Computed values

Ca2Bi2Se5 (#164) / AMSET without the carriers' screening of phonons (r2SCAN's bands fitted to HSE06's, with spin-orbit coupling) / share of polar phonons in the pure crystal's scattering of electrons at 900 K: 95 % / ratio of the best axis's peak power factor with electrons at 900 K by AMSET to the worst axis's at that doping: 453.2 / peak power factor with electrons at 900 K by AMSET along the best axis: 6.9 μW/(cm K²) / conductivity with 10¹⁹ electrons per cm³ at 900 K by AMSET: 9 S/cm / mobility with 10¹⁹ electrons per cm³ at 900 K by AMSET: 6 cm²/(V s)
HgP (#166) / r2SCAN+rVV10 / calculated band gap: 0.27 eV
Heusler Co2MnSb (Fm-3m) / r2SCAN meta-GGA / bulk modulus: 182 GPa
SnIrSe (P21/c) / a photodiode's simulation (drift-diffusion, with HSE06's gap and carriers and r2SCAN's spectrum) / photodiode bandwidth: 27.05 GHz / bandwidth-efficiency product: 27.05 GHz / saturation current density: 9300.9 A/cm²
Sr4PdO6 (#167) / r2SCAN meta-GGA / lattice thermal conductivity along a at 300 K by the Boltzmann equation in r2SCAN: 3.45 W/(m K) / lattice thermal conductivity along b at 300 K by the Boltzmann equation in r2SCAN: 3.45 W/(m K) / lattice thermal conductivity along c at 300 K by the Boltzmann equation in r2SCAN: 4.45 W/(m K) / free path beyond which half of the heat is carried at 300 K by the Boltzmann equation in r2SCAN: 20.6 nm / mean lattice thermal conductivity with one isotope of each element at 300 K by the Boltzmann equation in r2SCAN: 3.80 W/(m K) / share of the heat-carrying phonons' scattering that is by four-phonon collisions at 300 K by the Boltzmann equation in r2SCAN: 5.3 %
Cu2CdSiSe4 (Pmn21), (010) surface / r2SCAN meta-GGA / ionization energy: 5.08 eV
MgZn3Se4 (#215), temperature: 300, mass of: Zn, mass: 112.4 / Boltzmann equation in r2SCAN+rVV10, with Zn's mass set to 112.4 / share of the lattice thermal conductivity that is tunnelling between modes at 300 K by the Boltzmann equation in r2SCAN, with one element's mass changed: 1.00 % / share of the heat-carrying phonons' scattering that is by four-phonon collisions at 300 K by the Boltzmann equation in r2SCAN, with one element's mass changed: 13.0 % / free path beyond which half of the heat is carried at 300 K by the Boltzmann equation in r2SCAN, with one element's mass changed: 172.2 nm / lattice thermal conductivity along a at 300 K by the Boltzmann equation in r2SCAN, with one element's mass changed: 8.87 W/(m K) / lattice thermal conductivity along b at 300 K by the Boltzmann equation in r2SCAN, with one element's mass changed: 8.87 W/(m K) / lattice thermal conductivity along c at 300 K by the Boltzmann equation in r2SCAN, with one element's mass changed: 8.87 W/(m K)
RbPO2F2 (Pnma), (211) surface / r2SCAN meta-GGA / surface energy: 0.17 J/m2
Ca3MnO4 (#166) / r2SCAN meta-GGA / density: 3.83 g/cm³ / energy above competing phases: 32 meV/atom / cohesive energy: 5.47 eV/atom
Gd4SiS3 (#166) / r2SCAN meta-GGA / volume: 23.0 Å³/atom
double perovskite Ca2AlNbO6 / Boltzmann equation in r2SCAN / share of the lattice thermal conductivity that is tunnelling between modes in r2SCAN at 300 K: 10.7 % / ratio of the best direction's lattice thermal conductivity to the worst's at 300 K by the Boltzmann equation in r2SCAN: 1.12 / lattice thermal conductivity in its worst direction at 300 K by the Boltzmann equation in r2SCAN: 6.33 W/(m K) / mean width of the phonons, as a share of their frequency, in r2SCAN at 300 K: 1.9 % / mean lattice thermal conductivity at 300 K by the Boltzmann equation in r2SCAN: 6.64 W/(m K)
AgCd2InS4 (#31) / r2SCAN meta-GGA / electronic permittivity by r2SCAN: 5.84
RbMoSbO6 (Ima2) / AMSET without the carriers' screening of phonons (r2SCAN's bands fitted to HSE06's, with spin-orbit coupling) / share of polar phonons in the pure crystal's scattering of electrons at 600 K: 90 % / ratio of the best axis's peak power factor with electrons at 600 K by AMSET to the worst axis's at that doping: 8.9 / peak power factor with electrons at 600 K by AMSET along the best axis: 2.3 μW/(cm K²) / conductivity with 10¹⁹ electrons per cm³ at 600 K by AMSET: 0.00 S/cm / mobility with 10¹⁹ electrons per cm³ at 600 K by AMSET: 0.0 cm²/(V s)
BaNiF4 (#36), temperature: 300, grain: 20, mass of: Ba, mass: 19.0 / Boltzmann equation in r2SCAN+U, with Ba's mass set to 19 / mean width of the phonons, as a share of their frequency, at 300 K by the Boltzmann equation in r2SCAN+U, with one element's mass changed: 6.41 % / share of the lattice thermal conductivity that is tunnelling between modes at 300 K by the Boltzmann equation in r2SCAN+U, with one element's mass changed: 25.53 % / share of the heat-carrying phonons' scattering that is by four-phonon collisions at 300 K by the Boltzmann equation in r2SCAN+U, with one element's mass changed: 19.0 % / free path beyond which half of the heat is carried at 300 K by the Boltzmann equation in r2SCAN+U, with one element's mass changed: 17.0 nm
Cu3ZnV4O14 (#1) / r2SCAN+U with the gap of HSE06, with independent particles / film's extinction coefficient k at 365 nm: 0.01 / film's refractive index n at 365 nm: 2.36
Cd3Te2S (#156), (10-10) face / r2SCAN meta-GGA / surface energy: 0.37 J/m2
LaRuSi3 (#107) / GGA-PBEsol / net magnetic moment: 0.00 μB/atom
Ba6Bi3O (#36), (110) face / GGA-PBEsol / work function: 2.38 eV
LaCoGe3 (#107) / r2SCAN+rVV10 / volume: 18.4 Å³/atom; vs expt.: volume = 18.67 Å³/atom (diffraction)
YNiAl2 (#63) / r2SCAN meta-GGA / shear modulus: 65 GPa / Young's modulus: 158 GPa
LaMn2Ni3 (#191), (21-31) face / r2SCAN meta-GGA / surface energy: 1.62 J/m2
BaIn4Se7 (#7) / HSE06 hybrid DFT / calculated least direct gap: 2.12 eV
NaPt5Be4 (#47) / r2SCAN meta-GGA / density: 11.15 g/cm³ / energy above competing phases: 248 meV/atom / cohesive energy: 4.91 eV/atom / states at Fermi level: 0.30 per eV per atom
Ca3IrSi3 (Cmcm) / r2SCAN meta-GGA / ratio of the second-greatest to the greatest of the three principal plasma energies: 0.54 / share of sunlight that a flat surface absorbs: 54 % / transmittance of daylight through a film 10 nm thick: 31 % / plasmonic quality −ε1/ε2 at 633 nm: 0.00 / reflectance at 633 nm: 44 % / contrast of the reflectance between polarisations at 633 nm: 16 points
Li4SrAl (#191) / r2SCAN meta-GGA / volume: 23.9 Å³/atom
Sr2FeAlPO3 (#129) / r2SCAN, with independent particles / film's extinction coefficient k at 193 nm: 0.88 / film's refractive index n at 193 nm: 2.02 / thickness for an optical density of 3 at 193 nm: 120 nm
Hf2GeAs3 (#115) / r2SCAN meta-GGA / shear modulus: 56 GPa / Young's modulus: 144 GPa
Ca2Sn3O8 (#12) / Boltzmann equation in r2SCAN / share of the lattice thermal conductivity that is tunnelling between modes at 300 K by the Boltzmann equation in r2SCAN: 2.56 % / ratio of the best direction's lattice thermal conductivity to the worst's at 300 K by the Boltzmann equation in r2SCAN: 1.75 / lattice thermal conductivity in r2SCAN at 300 K in the worst direction: 7.30 W/(m K) / mean width of the phonons, as a share of their frequency, at 300 K by the Boltzmann equation in r2SCAN: 1.28 % / mean lattice thermal conductivity at 300 K by the Boltzmann equation in r2SCAN: 10.52 W/(m K)
CuInTeS (#9) / r2SCANh / volume: 25.3 Å³/atom
CuHgAuSiS4 (#82) / r2SCAN meta-GGA / formation energy: -0.36 eV/atom
Bi6MoO12 (#148) / strained cells' stresses (r2SCAN) / longitudinal modulus, as AMSET was given it: 105 GPa
La3Bi2Se (#164) / r2SCAN meta-GGA / net magnetic moment: 0.00 μB/atom